At the PET-OMat-S (machine-learned potential) level, MnPd5As (space group P4/mmm) (remark: not the ground state) shows an atomic volume of 15.9 Å³/atom.
Experiment gives O3 S1 (Pna21) a volume of 14.49 Å³/atom (diffraction). According to DFT-r2SCAN, O3 S1 (space group R-3c) has an atomic volume of 7.7 Å³/atom.
At the DFT-PBEsol level, Ba3As2N (space group P-62m) shows an atomic volume of 29.5 Å³/atom.
According to DFT-PBEsol, Al1 Ga2 P1 Sb2 (space group Imm2) has an atomic volume of 25.6 Å³/atom.
According to SevenNet-l3i5 (machine-learned potential), Ag3 Al1 Co3 (space group R3m) has an atomic volume of 14.5 Å³/atom.
According to MACE-MPA-0 (machine-learned potential), Y4AsP2Sb (space group Imma) (Imma order with 62% unlike pairs) has an atomic volume of 25.2 Å³/atom.
According to DFT-PBEsol, Sr2FeIr4Ge3 (space group P-4m2) has an atomic volume of 18.2 Å³/atom.
At the DFT-PBEsol level, AgCu (space group R-3m) (-0.75% uniaxial strain along [0001]) shows an atomic volume of 14.2 Å³/atom.
At the SCAN level, Cr2 Hf1 In1 (space group P4/mmm) (remark: not the ground state) shows an atomic volume of 16.8 Å³/atom.
According to SevenNet-0 (machine-learned potential), Cd1 Se2 Te2 Zn3 (space group R3m) has an atomic volume of 22.8 Å³/atom.
According to DFT-r2SCAN, Nb1 O8 Ru3 (space group C2/m) (-1% biaxial strain in the (001) plane) has an atomic volume of 10.8 Å³/atom.
According to PET-OMat-S (machine-learned potential), La3LuRu4Sn2 (space group Amm2) has an atomic volume of 22.9 Å³/atom.
According to EAM (force field), Fe7 Ni9 (space group I4/mmm) (remark: not the ground state; doubtful: it relaxed to a cell whose proportions differ from the given one's by over 8%) has an atomic volume of 11.3 Å³/atom.
According to CHGNet 0.3.0 (machine-learned potential), LaMoSbO6 (space group P312) has an atomic volume of 14.6 Å³/atom.
At the SevenNet-0 (machine-learned potential) level, Ge2 Hf3 Nb3 Si1 (space group P-62m) shows an atomic volume of 18.1 Å³/atom.
According to DFT-r2SCAN, Ge3 Y1 (space group Cmcm) (at 6 GPa) has an atomic volume of 19.4 Å³/atom.